Computed values

crystal; theory; volume per atom [Å³/atom]; observed
tetragonal lutetium pyrogermanate; r2SCAN meta-GGA; 12.6; volume = 12.57 Å³/atom (diffraction)